## B20 MnSi (space group P2_13, no. 198)
r2SCAN, from the optical spectrum results
intraband plasma frequency: 2.86 eV
expt.: plasma energy 2.3 eV (infrared optical conductivity)

## α-Bi2O3 (space group P21/c)
HSEsol results
net spin moment: 0.00 μ_B/atom

## PtSeSn (space group P2_13, no. 198), carriers: holes
HSE06 hybrid DFT results
HSE06 hole effective mass along the lightest direction: 0.30 m0
maximum effective mass of holes over all directions with the HSE06 hybrid functional: 0.30 m0
assured valence-band density of states effective mass at the HSE06 level: 1.10 m0
valence band complexity factor Nv*K* from HSE06: 7.0
assured HSE06 complexity factor for holes: 7.0
smallest HSE06-calculated vertical energy distance from the hole band to the next band near the VB edge: 0.37 eV

## BBa3O3P (space group P6_3/mmc, no. 194)
Boltzmann equation in r2SCAN+rVV10 results
relative coherence contribution to the lattice thermal conductivity at room temperature (dispersion-corrected r2SCAN): 7.26 %
ratio of κL in the most conductive direction to that in the least conductive at room temperature (Boltzmann transport, r²SCAN): 1.26
r2SCAN BTE phonon thermal conductivity κph in the direction of poorest heat conduction at room temperature: 1.71 W/mK
mean relative phonon linewidth at room temperature (dispersion-corrected r2SCAN): 3.5 %
Tr(κL)/3 at room temperature from DFT (r2SCAN) and the Boltzmann transport equation: 2.00 W/mK